Computed values

According to a search for surface states (r2SCAN), Ca1 Nb2 O6 (P21/c) has a theoretical extension of empty surface states into the gap from the conduction band edge of 0.00 eV, a theoretical extent of occupied surface states into the band gap of 0.48 eV and a theoretical total extent of surface states into the band gap of 0.48 eV.

At the HSE06 level, Al3 N1 O3 (R-3m) shows a theoretical smallest direct band-gap energy Eg,dir of 5.89 eV.

According to r²SCAN, the neutral W vacancy in N2 W1 Y1 (Pnma) has a net magnetic moment of the vacancy supercell relative to the pristine supercell of 0.00 Bohr magnetons.

According to r²SCAN, Ir6 O36 Sc17 V1 (P1) has an elastic shear modulus of 65 GPa and a Young modulus of 175 GPa.

According to r²SCAN, Mn1 Ni4 Zn3 (P4/mmm) has a net spin moment of 0.59 μ_B/atom.

At the r²SCAN level, Cu3 Ir1 Y4 (Im-3m) shows a net spin moment of 0.00 μ_B/atom.

According to r²SCAN, Sc4 Si1 Te3 (P63/mmc) has a density ρ of 5.02 g/cm³, a decomposition energy (negative if stable) of 13 meV atom⁻¹, a cohesive energy per atom of 4.68 eV atom⁻¹ and a density of states at the Fermi level of 0.44 per eV per atom.

At the r2SCAN+rVV10 level, Sc1 Sn1 Ti2 (Cmcm) shows a K0 of 96 GPa.

According to r²SCAN, C4 Nb5 Ti1 (C2/m) (remark: the magnetic order is undecided) has a largest site-resolved magnetic moment of 0.16 Bohr magnetons, a saturation magnetization of 0.00 T, an absolute value of the spin polarization at EF of 0.00 % and an energetic preference for ferromagnetism over the lowest-lying alternative ordering of -2 meV per magnetic atom.

At the r2SCAN+rVV10 level, the (010) surface of Ca2 S4 Si1 (Pnma) shows a γ_surf of 0.78 J/m2.

According to r2SCAN+rVV10, KBiP2S6 (P21) has a K0 of 23 GPa.

According to r²SCAN, the (001) surface of MgB2C2 (Cmce) (remark: may be polar) has a γ_surf of 1.62 J/m2.

According to r²SCAN, the (20-25) surface of Fe2 Mn3 (R-3m) has a work function Φ of 3.99 eV.

According to r²SCAN, the (110) surface of Fe1 Ti4 (I4/m) (remark: on (110), with the saddle 0.75 eV below the gas) has a ΔE‡_diss from H2O(g) (r²SCAN) of 0.00 eV.

At the r2SCAN+rVV10 level, the (210) surface of witherite (BaCO3) (Pnma) shows a γ_surf of 0.58 J/m2.

According to HSE06, Be1 Cu2 Si1 Te4 (I-4) has a net spin moment of 0.00 μ_B/atom.

At the r2SCAN+rVV10 level, Br2 Cs4 S1 (I41/amd) shows an atomic volume of 45.8 A^3/atom.

According to r2SCAN+rVV10, LaBiSe3 (Pnma) has an atomic volume of 28.0 A^3/atom.

At the r²SCAN level, Al7 Ti6 (R-3m) shows a specific surface energy of the easiest face in its most favourable termination of 1.54 J/m2 and a work function ϕ of the energetically favoured termination of the easiest-to-form crystal face of 4.72 eV.

According to r²SCAN, the neutral O vacancy in Ge2 Na2 O7 Zr1 (P-1) has a net magnetic moment of the vacancy supercell relative to the pristine supercell of 0.00 Bohr magnetons.

According to r2SCAN+U, Fe2 O7 Sr3 (I4/mmm) has an atomic volume of 12.4 A^3/atom. In the lab, Fe2 O7 Sr3 (P4/mmm) shows a volume of 12.60 Å³/atom (diffraction).

At the r²SCAN level, Lu2 O5 Ti1 (Cmcm) shows an atomic volume of 13.9 A^3/atom.

At the r²SCAN level, the (110) surface of As1 Mg1 P1 Si1 (I212121) shows a γ_surf of 0.81 J/m2.

At the r²SCAN level, Au1 Sb5 Tb6 (C2/m) (elements: metals) shows a lowest E_f (antisite pair) of -0.18 eV.

According to HSE06, Ca1 O3 Te1 (P21) has a heat of formation of -1.97 eV atom⁻¹. Experiment gives Ca1 O3 Te1 (phase not stated) a formation enthalpy of -1123 kJ/mol, or -2.328 eV/atom.

At the r2SCAN+U level, the neutral vanadium vacancy in Al2 O4 V1 (Imma) shows a net magnetic moment of the vacancy supercell relative to the pristine supercell of 1 Bohr magnetons.

According to PBEsol, Co2 Pt1 Te6 (P-31m) has a K0 of 64 GPa.

According to PBEsol, the (20-21) surface of beta-Nb2N has a work function Φ of 3.52 eV.

According to r2SCAN+rVV10, Al1 Cd1 Cu1 Te3 (Cm) has an elastic shear modulus of 21 GPa and a Young modulus of 56 GPa.

At the r²SCAN level, sulvanite Cu3NbS4 shows a density ρ of 4.14 g/cm³, a decomposition energy (negative if stable) of -59 meV atom⁻¹ and a cohesive energy per atom of 4.46 eV atom⁻¹.

At the r²SCAN level, Bi31 O32 Ru1 Se16 (P4mm) shows a heat of formation of -1.01 eV atom⁻¹.

According to r²SCAN, Cu1 In1 Mg1 Te3 (P-4) has a theoretical band-gap energy of 0.85 eV.